Computed values

GGA-PBE gives Hg2SO4 (P2/c) a calculated least direct gap of 2.70 eV.
r²SCAN+rVV10 predicts that Ni₃(BO₃)₂ (Pnnm) has a calculated least direct gap of 2.60 eV.
As measured, Sr2CdGe2OS6 (P-421m) has a band gap of 3.13 eV (tetragonal). G0W0 from PBE predicts that Sr₂CdGe₂OS₆ (P4̄2₁m) (r²SCAN-relaxed geometry) has a calculated least direct gap of 4.07 eV.
r²SCANh predicts that orthorhombic SrZrO₃ (Pnma) (r²SCAN-relaxed geometry) has a calculated least direct gap of 5.17 eV.
DD-RSH-CAM with spin-orbit coupling gives OsSb₂ (Pnnm) (r²SCAN-relaxed geometry) a calculated least direct gap of 1.24 eV.
Measurements on TbScO3 (Pnma) find an optical gap of 5.61 eV (extrapolated as a direct edge, at an unstated temperature, by spectroscopic ellipsometry, on a film). PBE0 predicts that perovskite TbScO₃ (remark: 4f levels left out) has a calculated least direct gap of 7.13 eV.
HSE06, corrected for spin-orbit coupling predicts that Hg₃AsS₄Cl (P6₃mc) has a calculated least direct gap of 2.84 eV.
Measurements on GaAs (F-43m) find a band gap of 1.42 eV (300 K, bulk). HSE predicts that GaAs has a calculated least direct gap of 1.27 eV.
HISS predicts that RbInS2 (C2/c) (on the r2SCAN+rVV10 structure) has a calculated least direct gap of 3.77 eV.
In experiments on SrPbO3 (Pnma), the band gap is 1.76 eV (optical). CAM-B3LYP gives orthorhombic perovskite SrPbO₃ (r²SCAN-relaxed geometry) a calculated least direct gap of 3.79 eV.
Experiment gives KTaO3 (Pm-3m) a smallest direct gap of 4.35 eV (single crystal, spectroscopic ellipsometry). r²SCAN0 predicts that KTaO₃ (Pm3̄m) has a calculated least direct gap of 5.33 eV.
DD-r²SCANH with spin-orbit coupling predicts that cubic double perovskite Ba₂ZnWO₆ (r²SCAN-relaxed geometry) has a calculated least direct gap of 5.30 eV.
DD-r²SCANH with spin-orbit coupling gives BaLa₂In₂Se₇ (Pbam) (r2SCAN+rVV10 optimized structure) a calculated least direct gap of 1.76 eV.
vdW-DF2 gives Na2CdGe2S6 (Cc) a calculated least direct gap of 1.68 eV.
Experiment gives Na2Ta4O11 (R-3c) a smallest direct gap of 4.5 eV (powder, UV-vis diffuse reflectance). B3LYP predicts that Na2Ta4O11 (R-3c) (on the r2SCAN structure) has a calculated least direct gap of 5.48 eV.
GGA-PBE gives defect chalcopyrite ZnGa2S4 (I-4) a calculated least direct gap of 2.24 eV.
In experiments on Cs3Sb2Cl9 (orthorhombic beta phase, Pnma), the optical gap is 2.86 eV (UV-vis absorption). r²SCAN0 gives α-Cs3Sb2Cl9 (P321) (on the r2SCAN+rVV10 structure) a calculated least direct gap of 3.81 eV.
CAM-B3LYP predicts that LiBa4Ga5Se12 (P-421c) (on the r2SCAN+rVV10 structure) has a calculated least direct gap of 5.56 eV.
In experiments on Cs2CdSn3Se8 (P212121), the band gap is 2.16 eV (orthorhombic). GLLB-SC predicts that Cs2CdSn3Se8 (P212121) (on the r2SCAN+rVV10 structure) has a calculated least direct gap of 2.35 eV.
GGA-PBEsol gives La2O2Te (I4/mmm) a calculated least direct gap of 2.11 eV.
G0W0 from r²SCAN predicts that K₂Au₂SnS₄ (P1̄) (r2SCAN+rVV10 optimized structure) has a calculated least direct gap of 3.46 eV.
Measurements on ZnGeP2 (I-42d) find a smallest direct gap of 2.34 eV (300 K, reflectance spectra). DD-RSH-CAM with spin-orbit coupling predicts that chalcopyrite ZnGeP₂ (I4̄2d) (r²SCAN-relaxed geometry) has a calculated least direct gap of 2.02 eV.
When NaI (Fm-3m) is measured, the band gap is 5.9 eV (300 K, Tl-activated scintillator). r²SCAN gives NaI (Fm3̄m) a calculated least direct gap of 4.42 eV.
In experiments on SrS (Fm-3m), the smallest direct gap is 4.83 eV (NaCl type, single crystal, 2 K, direct gap at X point). QSGW with the vertex predicts that B1 SrS (r2SCAN+rVV10 optimized structure) has a calculated least direct gap of 5.07 eV.
HSE06+D3 predicts that 1T-PtS₂ has a calculated least direct gap of 1.42 eV.
HSE predicts that CoB (Pnma) has a calculated least direct gap of 0.08 eV.
CAM-B3LYP predicts that NaGe₃P₃ (Pmc2₁) (r²SCAN-relaxed geometry) has a calculated least direct gap of 4.62 eV.
In experiments on NaH3Se2O6 (P21/c), the optical gap is 4.9 eV (single crystal, 298 K, approximate value, optical absorption edge). PBE0 gives NaH3Se2O6 (P21/c) (on the r2SCAN structure) a calculated least direct gap of 6.73 eV.
LC-ωPBE gives Cs₂PdSe₈ (I4₁/acd) (r2SCAN+rVV10 optimized structure) a calculated least direct gap of 6.81 eV.
In the lab, Li2In2SiSe6 (Cc) shows a band gap of 2.54 eV (powder). HSE06+D3 predicts that Li₂In₂SiSe₆ (Cc) has a calculated least direct gap of 2.43 eV.
HSE predicts that δ-CsPbI3 (Pnma) has a calculated least direct gap of 3.30 eV.
HISS predicts that PdSe (P4₂/mbc) (r²SCAN-relaxed geometry) has a calculated least direct gap of 1.39 eV.